Simulation summary

MgAl2SiN4 (I-42m)
functional: r²SCAN+rVV10
V/N: 10.4 Å³ per atom

CsYCdSe3 (Cmcm)
functional: r²SCAN+rVV10
V/N: 31.1 Å³ per atom
observed: volume = 30.91 Å³/atom (153 K, diffraction)

RuSi2 (Cmce)
functional: r²SCAN
V/N: 13.9 Å³ per atom

SrIn2O4 (Pnma)
functional: r²SCAN
V/N: 13.3 Å³ per atom
observed: volume = 13.10 Å³/atom (diffraction)

Mg3Zr5 (Amm2)
functional: r²SCAN
V/N: 22.8 Å³ per atom

Ba3SbO (Pm-3m)
functional: r²SCAN+rVV10
V/N: 31.0 Å³ per atom

ZnNi2O3(O2) (C2/m)
functional: r²SCAN
V/N: 10.6 Å³ per atom

CuZn2AlS4 (I-42m)
functional: r²SCAN
V/N: 19.0 Å³ per atom

NbPtGe (Pnma)
functional: r²SCAN
V/N: 16.0 Å³ per atom

In2S5 (C2/m)
functional: r²SCAN+rVV10
V/N: 23.6 Å³ per atom

Na3TaO4 (P-43n)
functional: HSE06
V/N: 14.9 Å³ per atom

SrGaSbO5 (C2/c)
functional: r²SCAN
V/N: 13.4 Å³ per atom

Sr2Au3Sb (Imm2)
functional: r²SCAN
V/N: 26.9 Å³ per atom

Ti4C3O (R-3m)
functional: r²SCAN
V/N: 10.1 Å³ per atom

MgAs2 (I4_122)
functional: r²SCAN+rVV10
V/N: 23.9 Å³ per atom

Hf4TaN5 (I4/m)
functional: r²SCAN
V/N: 11.4 Å³ per atom

TbS (Pm-3m)
functional: r²SCAN
V/N: 19.8 Å³ per atom
observed: TbS (Fm-3m): volume = 20.98 Å³/atom (diffraction)

Bi4TeS2 (R-3m)
functional: r²SCAN+rVV10
V/N: 30.3 Å³ per atom

CaSb3 (P-1)
functional: r²SCAN
V/N: 30.5 Å³ per atom

B1 BeTe
functional: r²SCAN
V/N: 19.4 Å³ per atom

kieserite-type NiSeO4·H2O
functional: r²SCAN+U
V/N: 10.4 Å³ per atom

TmCuIn2 (I4/mmm)
functional: r²SCAN
V/N: 20.7 Å³ per atom

ScNi5 (F-43m)
functional: r²SCAN
V/N: 12.2 Å³ per atom
observed: ScNi5 (P6/mmm): volume = 12.34 Å³/atom (diffraction)

As4Se5 (P2_1)
functional: r²SCAN+rVV10
V/N: 28.3 Å³ per atom